crystal; space group; case; functional; result; measured
orthorhombic LaRh2Pt3; Cmmm, orthorhombic; -; HSE; density of electronic states g(E) within roughly 0.4 eV on either side of the Fermi level 0.520 states/eV per atom; -
orthorhombic PtTiGeSi; Pmn21, orthorhombic; -; HSEsol+SOC; density of electronic states g(E) within roughly 0.2 eV on either side of the Fermi level 0.248 states/eV per atom; -
tetragonal AgCuTlInS4; I-4, tetragonal; fixed AgCuTlInSe4 cell; B3LYP; calculated minimum vertical band gap 0.489 eV; -
tetragonal KNaO; P4/nmm, tetragonal; -; DFT-LDA; calculated minimum vertical band gap 2.749 eV; -
orthorhombic ordered Ga0.8Al0.2P0.6As0.4; Imm2, orthorhombic; -; r2SCAN0+SOC; calculated minimum vertical band gap 2.850 eV; -
Mg4STe2Se; Pm; -; HSE; "frequency of the highest optical mode at Γ in the computed cell 327.3 cm^-1; mixing energy relative to Mg4STe3 and Mg4SSe3 in the Amm2 structure 16.82 meV per atom"; -
orthorhombic ordered Ge0.5Si2.5C; Pmm2, orthorhombic; under uniaxial strain of +3.6% in the [100] direction; HSE; softest optical mode frequency at q = 0 (negative if unstable) 108.4 cm^-1; -
B1 BeO; -; -; HSE; calculated energy gap 10.39 eV; BeO (bromellite, P63mc): band gap 10.2 eV
Al2PSb; R-3m; -; HSE; calculated energy gap 0.00 eV; -
tetragonal MgLu2SiO6; I4/m, tetragonal; -; WC; conduction-band effective mass 0.72 m_0; -
Bi2GeO5; Cmc21; +0.75% biaxial strain in the (100) plane; PET-OMAD-S (machine-learned potential); mean atomic volume 14.5 Å^3/atom; unstrained Bi2GeO5 (Cmc21): volume 14.46 Å³/atom (diffraction)
orthorhombic KLaTi2O6; Imm2, orthorhombic; -; PBEsol+U; mean atomic volume 12.0 Å^3/atom; -
C15 Laves phase BaPd2; Fd-3m, cubic; -; r2SCAN+rVV10; density of electronic states g(E) within roughly 0.2 eV on either side of the Fermi level 0.232 states/eV per atom; -
rhombohedral LuTiN2; R-3m, rhombohedral; fixed YTiN2 cell; GGA-PBEsol; resistivity ρ at 300 K 21.7 μΩ·cm; -
monoclinic Sr2OBrI; C2/m, monoclinic; -; AM05; conduction-band effective mass 0.35 m_0; -
triclinic I8BrCl3; P1, triclinic; biaxially strained by -1.5% in the (100) plane; rVV10; softest optical mode frequency at q = 0 (negative if unstable) 17.50 cm^-1; -